PBEsol gives Bi₂O₈SbTa (P2/c) a directionally averaged hole effective mass (harmonic mean) of 0.990 m₀.
r2SCAN predicts that Na₅NpO₆ (C2/m) (+2.25% biaxial strain in the (100) plane, other dimensions held) (remark: without LO-TO splitting) has a highest optical phonon frequency at Γ of 675 cm⁻¹.
PET-OMAD-S (machine-learned potential) gives AgLaSe₃Sr (C2/m) (+1.5% biaxial strain in the (010) plane, other dimensions held) an E_strained − E_unstrained of 3.289 meV/atom and a mean in-plane stress σ∥ (positive = tensile) of 1.258 GPa.
HISS predicts that LaCu4Sn2 (I4/mcm) has a calculated band gap of 0.00 eV.
HSE06+D3 predicts that C₁₆H₁₂Se₂ (P2₁/c) (remark: doubtful: the result may have an error that comes from the set-up or the analysis) has an average electron effective mass of 6.73 m₀.
As measured, Cl (Cmce) has a volume of 29.12 Å³/atom (160 K, diffraction). r²SCAN+D3(BJ) predicts that Cl (Cmce) has a volume per atom of 26.0 A^3/atom.
PBEsol gives ordered Cs₀.₇₅K₀.₂₅O₂ (C2) (on the lattice of Cs3RbO8) a D(E) averaged from about 0.4 eV below to about 0.4 eV above EF of 1.296 states/eV per atom.
MS-PBEl predicts that Mn4Fe4Co (I4/mmm) has a D(E) averaged from about 0.2 eV below to about 0.2 eV above EF of 0.712 states/eV per atom, an electron spin polarization in an energy window around EF of 25.41 % and a maximum spin magnetic moment on a single atom of 2.114 μ_B.